DFT results

Crystal, Symmetry, Case, Theory, Result, experiment
LiMnTiCl6, P312, -, r2SCAN+U+rVV10, calculated least direct gap 1.79 eV, -
Cs₂AgAuS₂, C2/m, -, r2SCAN+rVV10, formation energy -0.85 eV per atom, -
VNiH₃, Cmcm, -, r2SCAN meta-GGA, formation energy -0.12 eV per atom, -
Rb₂SF₆, Pc, -, diffusion Monte Carlo on cohesion (with LDA's fixed nodes), cohesive energy by diffusion Monte Carlo 3.19 eV per atom, -
Ca₂FeO₄, P31m, -, r2SCAN+U, formation energy -2.50 eV per atom, -
6H-CaAlSi, -, -, r2SCAN meta-GGA, density 2.36 g/cm³; energy above competing phases -2 meV/atom; cohesive energy 3.89 eV/atom; states at Fermi level 0.32 per eV per atom, -
demicheleite-(Br) (BiSBr), -, -, optB86b-vdW, volume 27.3 Å³ per atom, volume 26.00 Å³/atom (diffraction)
ReOs, Pmma, -, DFT (PBE), density 21.44 g/cm³; energy above competing phases -23 meV/atom; cohesive energy 8.22 eV/atom; states at Fermi level 0.69 per eV per atom, -
KLaO2, R-3m, -, r2SCAN+rVV10, density 4.76 g/cm³; energy above competing phases -115 meV/atom; cohesive energy 5.62 eV/atom, "density 4.72 g/cm³ (α-NaFeO2 type, X-ray density)"
BaLaCo2O6, P42/mmc, -, r2SCAN meta-GGA, volume 11.6 Å³ per atom, -
NaCa₂Pd₃As₃, P-6m2, -, r2SCAN meta-GGA, bulk modulus 56 GPa, -
VMoAl6, P4/mmm, no spin, r2SCAN meta-GGA, shear modulus 94 GPa; Young's modulus 230 GPa, -
K3WN3, C2/m, -, r2SCAN meta-GGA, formation energy -0.51 eV per atom, -
Fe₄V₂O₁₁, P321, -, r2SCAN+rVV10, density 4.12 g/cm³; energy above competing phases 88 meV/atom; cohesive energy 5.55 eV/atom, -
Zr₂FeNiSi₂, P-62m, spin-unpolarized, r2SCAN meta-GGA, volume 14.8 Å³ per atom, -
RaV₂F₆, P6₃/mmc, -, r2SCAN+U, magnetic moment 0.00 μB per atom, -